Simulation summary

HSE12 predicts that Nb$_{3}$Pd (Cmmm) has a volume of 16.9 Å³ per atom.
AM05 predicts that MgCdSSe (Pmm2) (at 1.5 GPa) has a volume of 24.8 Å³ per atom.
HSE06 hybrid DFT predicts that FeGa$_{2}$Te$_{4}$ (P$\bar{4}$2m) (remark: not the ground state) has a volume of 31.1 Å³ per atom.
optB88-vdW predicts that CdI2-type silicon disulfide has a volume of 18.8 Å³ per atom. Measurements on SiS2 (I-42d) find a volume of 21.34 Å³/atom (diffraction).
r2SCAN meta-GGA gives CaAuLi (Cm) a volume of 21.9 Å³ per atom.
r2SCAN+rVV10 gives LaCoAgSi2 (F222) a volume of 18.0 Å³ per atom.
HSE06 hybrid DFT gives LaAuSb$_{2}$ (P4/nmm) a volume of 26.1 Å³ per atom. When it is measured, the volume is 25.66 Å³/atom (diffraction).
GGA-PBEsol predicts that Ca$_{3}$SnSe$_{4}$ (Pm$\bar{3}$m) has a volume of 25.7 Å³ per atom.
GGA-PBEsol gives MnP-type nickel monosilicide (-3% uniaxial strain along [001]) a volume of 11.7 Å³ per atom. Experimentally, unstrained NiSi (Pnma) has a volume of 12.10 Å³/atom (diffraction).
optPBE-vdW gives Ta$_{2}$WNb$_{2}$C$_{5}$ (P3m1) a volume of 11.5 Å³ per atom.
PET-OMat-S (machine-learned potential) gives Mg$_{3}$VO$_{4}$ (P2/c) (-3.6% biaxial strain in the (100) plane) a volume of 9.4 Å³ per atom.
HSE06 hybrid DFT predicts that Mg3Zn2CdCl6 (C2/m) has a volume of 29.8 Å³ per atom.
r2SCAN meta-GGA predicts that Sr3PBr3 (Pm-3m) has a volume of 34.1 Å³ per atom.
DFT-LDA gives NbAl$_{5}$ (Cm) a volume of 15.8 Å³ per atom.
r2SCAN meta-GGA predicts that α-lead(IV) oxide (-0.5% uniaxial strain along [100]) has a volume of 13.7 Å³ per atom. Experiment gives unstrained PbO2 (Pbcn) a volume of 13.49 Å³/atom (diffraction).
HSE06 hybrid DFT gives La5TiIn2N2 (I4/mmm) a volume of 24.8 Å³ per atom.
WC gives Sc$_{3}$SnO (Pm$\bar{3}$m) a volume of 17.1 Å³ per atom.
GGA-PBEsol predicts that KNa4CuO2Se (P4/mmm) (+3% uniaxial strain along [001]) has a volume of 20.9 Å³ per atom.
r2SCAN meta-GGA gives SrCaIr$_{4}$Ge$_{4}$ (Cmmm) a volume of 18.4 Å³ per atom.
r2SCAN meta-GGA predicts that Al$_{2}$NiSi (P6$_{3}$/mmc) has a volume of 13.9 Å³ per atom.
DFT-LDA predicts that lithium niobite (LiNbO$_{2}$) (P6$_{3}$/mmc) (+2.4% biaxial strain in the (11-20) plane) has a volume of 9.6 Å³ per atom. In experiments on unstrained LiNbO2 (P63/mmc), the volume is 9.66 Å³/atom (diffraction).
r2SCAN meta-GGA predicts that Ga4NP2Sb (R3m) has a volume of 19.9 Å³ per atom.
r2SCAN meta-GGA gives BaZrO3 (I4/mcm) (+3% biaxial strain in the (001) plane) a volume of 15.5 Å³ per atom. When unstrained BaZrO3 (Pm-3m) is measured, the volume is 14.73 Å³/atom (diffraction).
r2SCAN meta-GGA predicts that Pb$_{2}$SSe (R$\bar{3}$m) has a volume of 28.0 Å³ per atom.
PET-OMAD-S (machine-learned potential) predicts that PdS (P42/mmc) has a volume of 18.3 Å³ per atom. In the lab, PdS (P42/m) shows a volume of 17.08 Å³/atom (diffraction).
TM predicts that TaIn (P213) has a volume of 19.7 Å³ per atom.
HSE06 hybrid DFT predicts that α-tungstic oxide (P4/ncc) (-1.5% uniaxial strain along [110]) has a volume of 13.5 Å³ per atom. When unstrained WO3 (P4/ncc) is measured, the volume is 13.74 Å³/atom (diffraction).
r2SCAN+rVV10 predicts that tungsten pentafluoride (WF$_{5}$) (C2/c) has a volume of 13.2 Å³ per atom.
PET-OMAD-S (machine-learned potential) predicts that Al$_{3}$Ga$_{3}$P$_{4}$As$_{2}$ (P3m1) has a volume of 21.1 Å³ per atom.
r2SCAN+rVV10 predicts that LaMgNi$_{2}$Ga$_{2}$ (P$\bar{3}$m1) (at 9 GPa) has a volume of 16.4 Å³ per atom.
SOGGA gives LaCo$_{2}$In$_{2}$B (P4/mmm) a volume of 16.7 Å³ per atom.
BEEF-vdW gives Ta$_{3}$VO$_{10}$ (P1) a volume of 12.0 Å³ per atom.